Simulation summary

[DFT-PBEsol] Ga3AlP3As (R3m), (11-20) surface, 5.8 Å film: ionisation energy = 5.38 eV
[DFT-PBE] Li16 N8 Nb2 O1 (R-3, #148), neutral N vacancy (site 1 of 2), 27 atoms per supercell: net spin magnetic moment per cell = 0.999 Bohr magnetons, largest on-site spin moment = 0.296 Bohr magnetons
[GLLB-SC] ordered Mg0.5Zn0.5O (R-3m, #166): theoretical band-gap energy = 4.90 eV; vs experiment: Mg0.5Zn0.5O (alloy, P63mc): band gap = 4.5 eV (film)
[DFT-PBE] TiSnSe4 (Imma), (110) surface, 7.8 Å film: CBM depth below vacuum = 5.40 eV
[rVV10] graphite (C) (P63/mmc): a = 2.470 angstrom, c-axis length = 6.764 angstrom; vs experiment: a = 2.46, c = 6.74 Å (graphite)
[DFT-r2SCAN] aluminum arsenide (Pa-3, #205), neutral As vacancy, 32 atoms per supercell: theoretical E_LUMO − E_HOMO = 0.000 eV
[DFT-PBEsol] rock-salt GeS (Fm-3m): a = 5.336 angstrom, D_calc = 4.577 g/cc, average nearest-neighbour interatomic distance = 2.668 angstrom, mean interatomic distance between sulfur and its 6 nearest neighbouring atoms = 2.668 angstrom; vs experiment: GeS (amorphous): density = 3.31 g/cm³ (freshly precipitated powder)
[DFT (LDA)] As2 Be1 Sn1 (R3m, #160), (11-20) surface plane, d_slab = 3.9 Å: surface energy γ = 0.68 J m⁻²